Crystal & Space group & Method & Mean atomic volume [Å³ per atom] & expt. \\
\hline
wurtzite AlN & P63mc & r2SCAN & 10.4 & volume 10.43 Å³/atom (diffraction) \\
V2WTa3C6 & P-6 & PET-OMAD-S (machine-learned potential) & 10.9 & - \\
trigonal LiNbO3 & - & SevenNet-0 (machine-learned potential) & 11.1 & volume 10.63 Å³/atom (293 K, diffraction) \\
MnFeGa2F10 & C2/m & PBE & 13.5 & - \\